DFT results

crystal; symmetry; case; theory; remark; result; lab value
SiGe3; P3m1; -; SevenNet-l3i5 (machine-learned potential); without LO-TO splitting; highest optical phonon frequency at Γ 333 1/cm; -
SnHf2MoS8; P3m1; -; PBE+D3(BJ); -; DOS near E_F (about ±0.4 eV) 0.224 states/eV per atom; -
cobalt; Fm-3m; -; PBEsol; -; "DOS near E_F (about ±0.2 eV) 1.132 states/eV per atom; Fermi velocity averaged over the Fermi surface 3.779 10⁵ m/s; spin polarization near the Fermi level -73.11 %; G_VRH 116.4 GPa; VRH Young's modulus 300.4 GPa; single-crystal elastic constant C11 330.9 GPa"; "Young's modulus 199.7 GPa (β (fcc), 298 K), C11 225 GPa (298 K); Co (P63/mmc): shear modulus 78.5 GPa (298 K)"
Ge2SbPO; Cm; -2.25% biaxial strain in the (100) plane, other dimensions held; LDA; -; "elastic strain energy 9.507 meV atom⁻¹; mean in-plane normal stress in the tension-positive convention -3.414 GPa"; -
rocksalt aluminum arsenide; Fm-3m; +3% biaxial strain in the (001) plane; PBE; -; volume per atom 19.6 A^3/atom; unstrained AlAs (F-43m): volume 22.67 Å³/atom (diffraction)
BaCaTi2O6; P4/mmm; +3.6% shear strain between [110] and [001]; r²SCAN+D3(BJ)-ATM; -; "elastic strain energy 4.815 meV atom⁻¹; shear stress 3.662 GPa"; -
Ti8BiO7; Cmmm; +2.4% biaxial strain in the (001) plane, other dimensions held; PBE; -; "nearest-neighbor distance averaged over all atoms 2.098 Å; shortest Ti–X distance (X in the first shell) 2.012 Å; first-shell Ti bond distance (max.) 2.115 Å"; -
NbRh2CuAl8; Cmmm; -; PBE; -; heat of formation -0.32 eV atom⁻¹; -
Dy2MnSi4; Cmcm; -; PBE; -; "length of lattice vector a 3.828 Å; cell parameter along the b axis 36.53 Å; c 3.785 Å"; -
BeZn2SSe2; P3m1; -; PBEsol; -; θ_D^el 331.7 K; -
ZnCd2Hg3S3Te3; Cm; -1% biaxial strain in the (001) plane; r2SCAN; -; "elastic strain energy 1.572 meV atom⁻¹; mean in-plane normal stress in the tension-positive convention -0.867 GPa"; -
CdZn3S2Se2; P3m1; on the lattice of MgZn3S2Se2; HSE06@PBE; -; calculated smallest direct gap 1.709 eV; -
MnFePtPd; P4mm; -; LDA; not the ground state; magnetic moment 1.94 Bohr magnetons per atom; -
Lu2TaNbO8; P2; -; HSE06; -; calculated smallest direct gap 5.238 eV; -
BaSrHfZrO6; Pmmm; -; HSE06; -; calculated energy band gap 4.92 eV; -
Sr2HfMnO6; P4/mmm; -; PET-OMat-S (machine-learned potential); not the ground state; lowest zone-centre optic mode frequency (negative when imaginary) 73.75 1/cm; -
Rb2Mg8YLuSb8; C2/m; +1% biaxial strain in the (001) plane; PET-OMAD-S (machine-learned potential); -; volume per atom 29.2 A^3/atom; -
Sn5S3Te2; R-3m; on the lattice of Pb5S3Te2; PBEsol; -; calculated energy band gap 0.00 eV; -
γ-nickel orthosilicate; -; +2.4% biaxial strain in the (111) plane; rigid-ion Morse (force field); -; "elastic strain energy 12.65 meV atom⁻¹; mean in-plane normal stress in the tension-positive convention 8.538 GPa"; -
La3ScO6; Cm; -; PBE; -; "mass per unit volume 5.519 g/cm^3; nearest-neighbor distance averaged over all atoms 2.223 Å; length of lattice vector a 13.53 Å; cell parameter along the b axis 3.871 Å; c 6.569 Å; lattice parameter β (conventional cell) 102.6 deg"; -
Bi2OSBr2; P-4m2; -; HSE03; -; calculated smallest direct gap 2.206 eV; -
silicon carbide; P3m1; -; GW (G0W0@PBE); -; calculated smallest direct gap 3.807 eV; SiC (3C, F-43m): smallest direct gap 6.0 eV (298 K)
NaAuC2N2; R-3; -0.5% biaxial strain in the (0001) plane; HSE06@PBE; -; calculated smallest direct gap 1.994 eV; -
Ag2CuIn; P3m1; at 2.5 GPa; r2SCAN; -; volume per atom 17.0 A^3/atom; -